According to DFT-r2SCAN, Li2MnV3O8 [R3m] (lattice parameters set to Li2MnNb3O8 values) has a maximum site-projected spin moment of 4.373 Bohr magnetons.
According to B3LYP, TiCrI6 [R3] has a maximum site-projected spin moment of 3.198 Bohr magnetons.
At the PBE+U level, WCrO3F2 [P21/m] shows a maximum site-projected spin moment of 3.750 Bohr magnetons.
In experiments on Ba2LaRuO6 (P-1), the ordered moment is 1.96 μB (powder, for Ru, neutron diffraction). At the DFT-r2SCAN level, Ba2LaRuO6 [P-1] shows a maximum site-projected spin moment of 2.099 Bohr magnetons.